Computed values

Ca3Se4Zn (Pm-3m, no. 221) was studied in DFT-r2SCAN, where its volume per atom equals 25 Å³ per atom. tetragonal barium titanate ((100) plane strained biaxially by -1.5%) was studied in GW (G0W0@PBE), where its calculated minimum direct band gap equals 3.494 eV. Experimentally, unstrained BaTiO3 (tetragonal, P4mm) has a smallest direct gap of 3.13 eV (single crystal, 298 K, from k^2 extrapolation, optical absorption edge). B6P (boron subphosphide) (R-3m, no. 166) (+0.5% uniaxial deformation along [0001]) was studied in DFT-PBE, where its E_strain equals 0.247 meV per atom and its uniaxial stress σ (positive in tension) equals 1.916 GPa. FePt3 (Pm-3m, no. 221) (fixed Ni3Fe cell) was studied in LAK, where its magnetization M equals 1.1 Bohr magnetons per atom. Experimentally, unstrained FePt3 (disordered fcc, Fm-3m) has a saturation moment per atom of 1 μB (disordered by cold working, low temperature). B2 CoFe (Pm-3m) was studied in DFT-r2SCAN, where its volume per atom equals 12 Å³ per atom. In the lab, CoFe (Pm-3m) shows a volume of 11.66 Å³/atom (diffraction). Within SevenNet-0 (machine-learned potential), ordered Sn0.25Ge0.25Si0.5O2 (Imm2, no. 44) ((010) plane strained biaxially by -1%) is found to have an E_strain of 3.848 meV per atom and a mean in-plane normal stress in the tension-positive convention of -6.631 GPa. Within DFT-HSE06, ordered Ga0.8Al0.2P0.4As0.6 (R3m, no. 160) ((0001) plane strained biaxially by +1%) is found to have a calculated minimum direct band gap of 1.848 eV. AlB2-type vanadium diboride (P6/mmm, no. 191) ((0001) plane strained biaxially by -1%) was studied in BLYP, where its volume per atom equals 8 Å³ per atom. When unstrained VB2 (P6/mmm) is measured, the volume is 7.93 Å³/atom (295 K, diffraction). Within DFT-r2SCAN, CoFe2Mn2Ni3 (P4mm, no. 99) (at a pressure of 20 GPa) (remark: doubtful) is found to have a spin polarization near EF of -44.25 %. A 2D sheet of AsSSbTe2 (+3.2% equibiaxial in-plane strain) was studied in PET-OMat-S+D3(BJ) (machine-learned potential), where its E_strain equals 12.45 meV per atom and its average in-plane stress σ2D (+ tensile, − compressive) equals 2.179 N/m. Within PET-OMAD-S+D3(BJ) (machine-learned potential), α-Si3N4 (P31c) (+1.6% uniaxial strain along [0001]) is found to have a volume per atom of 10 Å³ per atom. As measured, unstrained Si3N4 (P31c) has a volume of 10.49 Å³/atom (diffraction). Within WC, ordered Ba0.5Sr0.5Hf0.5Ti0.5O3 (Pmmm, no. 47) is found to have a direction-averaged hole mass mh (harmonic mean) of 1.233 m_0.